Calculated properties

r²SCAN gives Ge1 Pd6 Si2 (P-62m) a cell volume per atom of 14.5 A^3/atom.
GGA-PBEsol gives Ag4 Ca1 Zn1 (F-43m) a cell volume per atom of 19.2 A^3/atom.
r²SCAN gives B4NPAs2 (P-4m2) a cell volume per atom of 11.1 A^3/atom.
optB88-vdW predicts that chalcopyrite AgGaS2 (I-42d) (-1.5% biaxial strain in the (001) plane) has a cell volume per atom of 22.4 A^3/atom. As measured, unstrained AgGaS2 (I-42d) has a volume of 21.15 Å³/atom (diffraction).
optB88-vdW predicts that YAg (Cmcm) has a cell volume per atom of 24.4 A^3/atom. Experimentally, YAg (Pm-3m) has a volume of 23.52 Å³/atom (diffraction).
GAM predicts that N4 Nb1 Ru3 (Pm-3m) (remark: doubtful) has a cell volume per atom of 10.4 A^3/atom.
r²SCAN predicts that Ag1 Au1 Pd2 Sc2 (Amm2) has a cell volume per atom of 17.6 A^3/atom.
SCAN+rVV10 predicts that TiIr2Au (P4/mmm) has a cell volume per atom of 14.4 A^3/atom.
HSE predicts that Cu1 Mg3 Ni2 (Cmmm) has a cell volume per atom of 14.4 A^3/atom.
HSE gives Cu1 Hg2 Sc1 Se4 (I-4) a cell volume per atom of 26.9 A^3/atom.
GGA-PBEsol predicts that ordered LuAl<sub>0.5</sub>Ga<sub>0.5</sub>WO<sub>6</sub> (P-3) has a cell volume per atom of 11.2 A^3/atom.
GGA-PBEsol gives NaLa2TaO6 (P21/c) a cell volume per atom of 13.7 A^3/atom.
N12 predicts that HfZrNiS4 (Cm) has a cell volume per atom of 18.3 A^3/atom.
LDA gives KMgSb (P4/nmm) a cell volume per atom of 29.5 A^3/atom. Experiment gives it a volume of 31.65 Å³/atom (diffraction).
HSE predicts that Zn2STe (R3m) has a cell volume per atom of 24.3 A^3/atom.
Stillinger-Weber (force field) gives ordered ZnSe<sub>0.5</sub>Te<sub>0.5</sub> (I-42d) a cell volume per atom of 25.6 A^3/atom.
PET-MAD-S 1.6 (machine-learned potential) predicts that Ge1 Hf3 (Pm-3m) has a cell volume per atom of 19.6 A^3/atom.
PET-OMAD-S (machine-learned potential) predicts that wurtzite BeO (P6<sub>3</sub>mc) has a cell volume per atom of 6.9 A^3/atom. Measurements on it find a volume of 6.90 Å³/atom (diffraction).
r²SCAN predicts that C1 N1 Ru1 Ti3 (Amm2) has a cell volume per atom of 12.2 A^3/atom.
PET-OMAD-S (machine-learned potential) predicts that C1 Ge2 Mg3 N6 (C2/m) has a cell volume per atom of 12.1 A^3/atom.
PET-OMat-S (machine-learned potential) gives sinoite (Si<sub>2</sub>N<sub>2</sub>O) a cell volume per atom of 12.2 A^3/atom. As measured, it has a volume of 11.70 Å³/atom (diffraction).
MACE-MPA-0 (machine-learned potential) gives C2 Si1 Ti1 (P6<sub>3</sub>mc) a cell volume per atom of 11.6 A^3/atom.
PET-MAD-S 1.6 (machine-learned potential) gives ordered SnS<sub>0.25</sub>Se<sub>0.75</sub> (Pmmm) a cell volume per atom of 26.8 A^3/atom.
LDA predicts that La2 O3 Y1 (P-3m1) (-2.4% biaxial strain in the (0001) plane) has a cell volume per atom of 14.8 A^3/atom.
GGA-PBEsol gives ordered Cd<sub>0.75</sub>Zn<sub>0.25</sub>Se<sub>0.5</sub>Te<sub>0.5</sub> (P3m1) a cell volume per atom of 29.5 A^3/atom.
LDA predicts that Au1 Mg1 Zn2 (I4/mmm) has a cell volume per atom of 14.9 A^3/atom.
SevenNet-l3i5 (machine-learned potential) gives V3Cu (Cmmm) a cell volume per atom of 13.2 A^3/atom.
GGA-PBEsol predicts that Ba1 Lu2 O4 (Fd-3m) has a cell volume per atom of 16.5 A^3/atom.
HSE06+D3(BJ) predicts that Hf1 S5 Te1 Ti1 Zr1 (P1) has a cell volume per atom of 21.7 A^3/atom.
r²SCAN gives Cu3AsTe2Se2 (C2) (+3% uniaxial strain along [001]) a cell volume per atom of 24.0 A^3/atom.
MACE-MPA-0 (machine-learned potential) predicts that C1 Ge1 La1 Pd1 (P4/nmm) has a cell volume per atom of 18.5 A^3/atom.
GGA-PBEsol gives Br2 Cl2 Li2 Mg1 (Cmmm) a cell volume per atom of 20.9 A^3/atom.